compound; space group; case; method; remark; result; experiment
AgBC4N4; P-43m, No. 215; +0.75% axial strain in the [111] direction; RS-DDH; -; calculated Eg^dir 8.210 eV; -
ordered Mg0.75Zn0.25O; R-3m, No. 166; +1.6% axial strain in the [1-100] direction; hybrid DFT (HSE06); -; calculated Eg^dir 5.119 eV; -
PtSBr2; P2_1/m, No. 11; biaxial ε∥ = +1%, (100) plane; TPSS; -; calculated Eg^dir 1.497 eV; -
BeCd3S4; P-43m, No. 215; biaxial ε∥ = +0.5%, (001) plane; M08-HX; -; calculated Eg^dir 4.841 eV; -
SrSnN2; I-42d, No. 122; -; TASK; -; calculated Eg^dir 2.463 eV; -
KSnFI2; P2_1/m, No. 11; biaxial ε∥ = +3%, (001) plane; DFT (r2SCAN); -; calculated Eg^dir 2.760 eV; -
InGa2P3; I-4m2, No. 119; biaxial ε∥ = -2.4%, (001) plane; DFT (LDA); -; calculated Eg^dir 1.054 eV; -
FrLiHgTeSe; C222_1, No. 20; -; r²SCAN+SOC; -; calculated Eg^dir 0.941 eV; -
hexagonal ZnTe; P6_3mc, No. 186; -0.75% axial strain in the [11-20] direction; hybrid DFT (HSE06); -; calculated Eg^dir 2.233 eV; ZnTe (P63mc): band gap = 2.3 eV (nanostructure, micro-photoluminescence of single nanowires at room temperature)
CsAgBr2; R-3m, No. 166; with the lattice vectors of RbAgBr2; HSE12s; -; calculated Eg^dir 4.048 eV; -
In3Ga2AlAs6; C222, No. 21; -; DFT-PBEsol; doubtful: the gap is so narrow that the bands may be crossed or inverted; calculated Eg^dir 0.106 eV; -
AgNCO; Cmcm, No. 63; biaxial ε∥ = -1%, (100) plane; M11-L; -; calculated Eg^dir 2.923 eV; -
α-PbO2-type GeO2; -; [010], [100] shear strain component = +1.5%; TM; -; calculated Eg^dir 2.089 eV; unstrained GeO2 (rutile, P42/mnm): band gap = 4.6 eV
NaLaRuH6; F-43m; -; HISS; -; calculated Eg^dir 4.534 eV; -
ZrS2; P6_3mc, No. 186; -; r²SCAN+D3(BJ); -; calculated Eg^dir 1.833 eV; -
LiBa4CuC2O10; I-42m, No. 121; +1.5% axial strain in the [100] direction; hybrid DFT (HSE06); -; "calculated Eg^dir 3.444 eV; strain energy Es 1.189 meV per atom; uniaxial stress (+ tensile, − compressive) 1.782 GPa"; -